DFT results

* AlLaO₆Sc₂ [R3]: SevenNet-0 (machine-learned potential) B0 156 GPa
* BGaP₂ [P3m1]: PET-OMat-S (machine-learned potential) B0 102 GPa
* F₂HfTe [P4/mmm]: TPSS B0 84 GPa
* VMn2Tl [Fm-3m], on the lattice of VMn2Al: GGA-PBEsol (remark: doubtful) B0 354 GPa
* CGePb₂ [Pmn2₁]: MACE-MPA-0 (machine-learned potential) B0 48 GPa
* La₂NP [R3̄m]: PET-OMAD-S (machine-learned potential) B0 89 GPa
* NbTaV [Imma]: PET-OMat-S (machine-learned potential) B0 179 GPa
* LiBaP [P-62m]: GGA-PBEsol B0 40 GPa
* Au: LAK B0 101 GPa [measured: bulk modulus 167 GPa (fcc, ultrasonic)]
* Cu: rVV10 B0 137 GPa [measured: bulk modulus 137.8 GPa]
* SSeZr [P3m1]: optB88-vdW B0 37 GPa
* Cd4S2TeSe [Amm2]: SevenNet-0 (machine-learned potential) B0 43 GPa
* rock-salt CsH [Fm-3m]: MACE-MPA-0 (machine-learned potential) B0 15 GPa [measured: bulk modulus 8 GPa (powder, high-pressure X-ray diffraction)]
* Ni3SO6 [R3]: PET-OMat-S (machine-learned potential) B0 157 GPa
* HfN₂W [P6̄m2]: GGA-PBEsol B0 322 GPa
* AlAs₂Ga₂N [Imm2]: GGA-PBEsol B0 93 GPa